Computed values

compound	symmetry	system	theory	result	expt.
In₂MgGeN₄	I4̄2m, tetragonal	-	PET-OMat-S (machine-learned potential)	lowest zone-centre optic mode frequency (negative when imaginary) 133.5 1/cm	-
ordered Ga₀.₇₅Al₀.₂₅N	R3m, rhombohedral	-	DFT (PBEsol)	lowest zone-centre optic mode frequency (negative when imaginary) 103.2 1/cm; average electronic part of the relative permittivity 5.583; polarization-averaged long-wavelength refractive index 2.363; refractive index difference n_e − n_o -0.007	-
Ru₄ZrSi₃	P4/mmm, tetragonal	-	MACE-MPA-0 (machine-learned potential)	lowest zone-centre optic mode frequency (negative when imaginary) 114.0 1/cm	-
Pb3Hf2SnO9	P3m1	-	DFT (PBEsol)	lowest zone-centre optic mode frequency (negative when imaginary) 15.89 1/cm; average electronic part of the relative permittivity 5.873; polarization-averaged long-wavelength refractive index 2.424; refractive index difference n_e − n_o -0.037	-
SrO₄Br₂	Ccce, orthorhombic	-	HSE06+D3	lowest zone-centre optic mode frequency (negative when imaginary) 73.97 1/cm	-
Ti	P6/mmm, hexagonal	uniaxial [11̄00] strain of -1.2%	SG4	lowest zone-centre optic mode frequency (negative when imaginary) 137.6 1/cm	-
4H-SnS₂	P6₃mc, hexagonal	-	r2SCAN+D3(BJ)	lowest zone-centre optic mode frequency (negative when imaginary) 26.57 1/cm; mean phonon thermal conductivity κ_ph at a temperature of 300 K 10.80 W/m-K; κ_ph(300 K) perpendicular to the c axis 15.23 W/m-K; κ_ph ∥ c at 300 K 1.923 W/m-K; average κ_L at 300 K (isotopically pure) 11.04 W/m-K	SnS2 (P-3m1): thermal conductivity 3.45 W/(m K) (nanostructure, 16 nm, in the basal plane, 295 K, microfabricated thermoelectric measurement platform)
La₂SbSe	P4/mmm, tetragonal	-	DFT (LDA)	lowest zone-centre optic mode frequency (negative when imaginary) 64.84 1/cm	-
Mo₂Ta₃Nb₄	P3̄m1, trigonal	in the Nb₄W₃Mo₂ lattice	DFT (PBEsol)	lowest zone-centre optic mode frequency (negative when imaginary) 92.30 1/cm	-
BiSbOS2	P4/nmm	+1.5% biaxial strain in the (001) plane	rVV10	lowest zone-centre optic mode frequency (negative when imaginary) -151.2 1/cm	-
Hf4LiCu	Cmmm	-	PET-OMat-S (machine-learned potential)	lowest zone-centre optic mode frequency (negative when imaginary) 99.52 1/cm	-
ordered Ta₂.₅Nb₀.₅C₂	P4/m, tetragonal	under an applied pressure of 3 GPa	CHGNet 0.3.0 (machine-learned potential)	lowest zone-centre optic mode frequency (negative when imaginary) 48.80 1/cm	-